Simulation summary

Q: What does MACE-MPA-0 (machine-learned potential) give for Hf6CSb (R-3, rhombohedral)?
A: The G_VRH is 55.77 GPa, the Hill-averaged Young's modulus is 145.8 GPa, the single-crystal elastic constant C11 is 208.9 GPa, the single-crystal elastic constant C12 is 89.04 GPa, the single-crystal elastic constant C13 is 78.76 GPa and the single-crystal elastic constant C33 is 224.8 GPa.

Q: What does PBEsol give for ZnSnF6 (R-3, rhombohedral)?
A: The average volume per atom is 13.5 A^3/atom.
Experimentally, ZnSnF6 (R-3) has a volume of 13.55 Å³/atom (diffraction).

Task: estimate the SevenNet-l3i5 (machine-learned potential) result for MnRu2PdCo2 (P4mm) (remark: not the ground state).
Answer: formation enthalpy 0.12 eV/atom

Task: estimate the PBEsol result for CeRh3B (Pm-3m).
Answer: bulk modulus 207 GPa

Task: estimate the SCAN+rVV10 result for MgCrIn4Se8 (R3m, rhombohedral).
Answer: near-Fermi-level density of states (DOS, window half-width ≈ 0.4 eV) 0.177 states/eV per atom, spin polarization P close to the Fermi level 30.78 % and maximum site-projected spin moment 3.421 Bohr magnetons

Q: What does PBEsol give for Ti5Cu3 (P4/mmm, tetragonal)?
A: The near-Fermi-level density of states (DOS, window half-width ≈ 0.2 eV) is 0.812 states/eV per atom, the G_VRH is 51.01 GPa, the Hill-averaged Young's modulus is 136.2 GPa, the single-crystal elastic constant C11 is 196.8 GPa, the single-crystal elastic constant C12 is 84.67 GPa and the single-crystal elastic constant C13 is 127.3 GPa.

Task: estimate the vdW-DF3-opt1 result for Zr2OsSi2 (C2/m, monoclinic) (lattice parameters set to Zr2FeSi2 values).
Answer: near-Fermi-level density of states (DOS, window half-width ≈ 0.2 eV) 0.455 states/eV per atom

Task: estimate the GW (G0W0 from r²SCAN) result for tetragonal CaTiO3 perovskite.
Answer: calculated smallest valence-to-conduction band gap at the same k-point 3.986 eV
When CaTiO3 (orthorhombic perovskite, Pnma) is measured, the smallest direct gap is 3.5 eV (Gamma-Gamma, approximate).

Q: What does HISS give for Nb3Co2Mo2 (R-3m, rhombohedral)?
A: The average volume per atom is 15.7 A^3/atom.

Task: estimate the r²SCAN+rVV10 result for MoPt3Se8 (C2/m, monoclinic).
Answer: average volume per atom 21.3 A^3/atom

Task: estimate the PBEsol result for Pt5PbP (P4/mmm, tetragonal) (-1.2% (110) biaxial strain).
Answer: near-Fermi-level density of states (DOS, window half-width ≈ 0.2 eV) 0.371 states/eV per atom, E(ε) − E(0) 5.700 meV atom⁻¹ and mean in-plane normal stress in the tension-positive convention -4.759 GPa

Task: estimate the r²SCAN+D3(BJ) result for alpha-N (Pa-3) (at 1.5 GPa) (remark: doubtful: the pseudopotential, basis or grid may have caused an error).
Answer: average volume per atom 16.5 A^3/atom